- InBN2 [I-42d]: r2SCAN B0 231 GPa
- orthorhombic HoCoSi [Pnma]: r2SCAN (remark: 4f moments left out) net spin moment 0.00 μB per atom
- tetragonal BiIn2Te4 [I4/m]: r2SCAN+rVV10 shear modulus G 14 GPa, E 33 GPa
- cubic HfAuGa [F-43m]: PBE0 calculated Eg 1.43 eV
- triclinic GaAlTe2 [P-1]: r2SCAN+rVV10 net spin moment 0.00 μB per atom
- (121) orthorhombic YB2C surface [Pbam]: r2SCAN specific surface energy 1.71 J m-2
- monoclinic Zr4CuP5 [P2/m]: r2SCAN enthalpy of formation -1.22 eV/atom
- TaS2 [P-62c]: vdW-DF-cx enthalpy of formation -1.12 eV/atom [experiment: TaS2 (P63/mmc): formation enthalpy -354 kJ/mol (powder, Kubaschewski's thermochemical tables)]